DFT results

InAl2As2Sb (space group Imm2), neutral point defect H_i, supercell size: 30 atoms | HSE06 hybrid DFT | calculated widest gap in the density of states around EF: 0.990 eV | maximum atom-resolved spin moment: 0.040 μ_B
anhydrite II (calcium sulfate), point defect Ag_Ca, substituted fraction x = 1/8 | HSE06 hybrid DFT | calculated widest gap in the density of states around EF: 5.724 eV | calculated energy gap between occupied and unoccupied states: 1.573 eV | net μ_spin per cell: 1 μ_B | maximum atom-resolved spin moment: 0.574 μ_B
AlCl3 (aluminium chloride), 2D form | HSE06@PBE | calculated widest gap in the density of states around EF: 7.123 eV | calculated energy gap between occupied and unoccupied states: 7.123 eV
WSeS (tungsten sulfoselenide) (space group P-3m1) | PBE+D3(BJ) | calculated widest gap in the density of states around EF: 0.840 eV | calculated energy gap between occupied and unoccupied states: 0.840 eV; vs observed: WSeS (P3m1): optical gap = 1.84 eV (film, 1 layer, photoluminescence band centre)
Ga2AlN3 (space group P3m1), point defect P_N (site 3 of 6), substituted fraction x = 1/18 | DFT (PBE) | calculated widest gap in the density of states around EF: 1.847 eV | calculated energy gap between occupied and unoccupied states: 1.847 eV; vs observed: Ga2AlN3 (alloy, P63mc): band gap = 4.09 eV (film, photoluminescence peak)
beta-indium monoselenide, point defect Pb_In, 25% Pb-doped | r2SCAN+rVV10 | calculated widest gap in the density of states around EF: 0.362 eV | calculated energy gap between occupied and unoccupied states: 0.000 eV; vs observed: undoped InSe (P63/mmc): band gap = 1.34 eV (12 K, photoluminescence)
Mo2SeS3, 2D form | DFT (PBE) | calculated widest gap in the density of states around EF: 1.734 eV | calculated energy gap between occupied and unoccupied states: 1.734 eV
Ge2CO2 (space group I-4m2), neutral Ge-on-C antisite, 25-atom cell | vdW-DF-cx (remark: doubtful) | calculated widest gap in the density of states around EF: 0.307 eV